DFT results

Task: estimate the r2SCAN meta-GGA result for Lu₂IrGeTe (R3m, no. 160).
Answer: cell volume per atom 23 A^3/atom

Q: What does r2SCAN meta-GGA give for ErB₂C₂ (P4/mbm, no. 127)?
A: The cell volume per atom is 10 A^3/atom.
In experiments on it, the volume is 9.97 Å³/atom (diffraction).

Task: estimate the r2SCAN meta-GGA result for TiNbB₄ (P6/mmm, no. 191).
Answer: cell volume per atom 9 A^3/atom

Task: estimate the r2SCAN meta-GGA result for ScAlN2 (P3m1).
Answer: cell volume per atom 11 A^3/atom

Task: estimate the r2SCAN+rVV10 result for Hf2TiS6 (P-31m).
Answer: cell volume per atom 21 A^3/atom

Task: estimate the r2SCAN meta-GGA result for Lu₂O₂Te (I4/mmm, no. 139).
Answer: cell volume per atom 18 A^3/atom

Q: What does r2SCAN+rVV10 give for wurtzite lithium iodide?
A: The cell volume per atom is 32 A^3/atom.
As measured, LiI (Fm-3m) has a volume of 27.00 Å³/atom (diffraction).

Q: What does r2SCAN meta-GGA give for NaInO₂ (sodium indate) (Fd3̄m, no. 227)?
A: The cell volume per atom is 12 A^3/atom.

Task: estimate the r2SCAN+rVV10 result for RbCuSe (P4/nmm, no. 129).
Answer: cell volume per atom 24 A^3/atom

Task: estimate the r2SCAN meta-GGA result for YCdIn2 (P4/mmm).
Answer: cell volume per atom 24 A^3/atom

Q: What does r2SCAN+rVV10 give for Li₄Y₃S₅ (R3̄m, no. 166)?
A: The cell volume per atom is 18 A^3/atom.

Task: estimate the r2SCAN+U result for calcite-type iron(III) borate.
Answer: cell volume per atom 9 A^3/atom
In the lab, it shows a volume of 8.95 Å³/atom (diffraction).

Q: What does r2SCAN meta-GGA give for NaCa₂N (P3̄m1, no. 164)?
A: The cell volume per atom is 27 A^3/atom.

Q: What does r2SCAN meta-GGA give for SrRh₆Bi₄ (P6̄m2, no. 187)?
A: The cell volume per atom is 20 A^3/atom.

Task: estimate the r2SCAN meta-GGA result for LiLuZnN2 (P3m1).
Answer: cell volume per atom 11 A^3/atom

Task: estimate the PBE0 result for Na2LiAlF6 (I41/acd).
Answer: cell volume per atom 12 A^3/atom
Experiment gives Na2LiAlF6 (P21/c) a volume of 10.65 Å³/atom (diffraction).

Q: What does r2SCAN+rVV10 give for Ag₂GaS₂Cl (Cmc2₁, no. 36)?
A: The cell volume per atom is 22 A^3/atom.

Q: What does r2SCAN meta-GGA give for LiMg₂In₂ (C2/m, no. 12)?
A: The cell volume per atom is 22 A^3/atom.

Task: estimate the r2SCAN meta-GGA result for TbTe (terbium monotelluride) (P6₃/mmc, no. 194).
Answer: cell volume per atom 30 A^3/atom
As measured, TbTe (Fm-3m) has a volume of 28.89 Å³/atom (diffraction).

Q: What does r2SCAN meta-GGA give for Ba(SCN)₂ (barium thiocyanate) (I4cm, no. 108)?
A: The cell volume per atom is 22 A^3/atom.
Experimentally, Ba(SCN)2 (C2/c) has a volume of 21.29 Å³/atom (diffraction).

Task: estimate the r2SCAN meta-GGA result for RbHTeO₃ (P1, no. 1).
Answer: cell volume per atom 19 A^3/atom

Task: estimate the r2SCAN+rVV10 result for cubic rubidium tin triiodide.
Answer: cell volume per atom 46 A^3/atom
As measured, RbSnI3 (Pnma) has a volume of 41.84 Å³/atom (diffraction).

Q: What does r2SCAN meta-GGA give for LaBiMgO₃(TeO₃) (R3, no. 146)?
A: The cell volume per atom is 16 A^3/atom.

Task: estimate the r2SCAN+rVV10 result for NaNb₂O₄Br₃ (Cmm2, no. 35).
Answer: cell volume per atom 21 A^3/atom

Task: estimate the r2SCAN+U result for InCrO3 (Pnma).
Answer: cell volume per atom 11 A^3/atom

Q: What does r2SCANh give for Ca₂CoMnO₆ (R3̄, no. 148)?
A: The cell volume per atom is 10 A^3/atom.

Q: What does r2SCAN meta-GGA give for KPd₃Bi₄ (P3̄m1, no. 164)?
A: The cell volume per atom is 27 A^3/atom.

Task: estimate the r2SCAN meta-GGA result for MgPdSb (P63mc).
Answer: cell volume per atom 21 A^3/atom

Q: What does r2SCAN meta-GGA give for Th₂Be₂AlSi (P6̄m2, no. 187)?
A: The cell volume per atom is 20 A^3/atom.

Task: estimate the r2SCAN meta-GGA result for YRh₆B₄ (P6̄m2, no. 187).
Answer: cell volume per atom 12 A^3/atom

Task: estimate the r2SCAN+rVV10 result for Tl₆O₂Se (P31m, no. 157).
Answer: cell volume per atom 26 A^3/atom

Task: estimate the r2SCAN meta-GGA result for BaBi₄Sb₃ (Pm3̄m, no. 221).
Answer: cell volume per atom 36 A^3/atom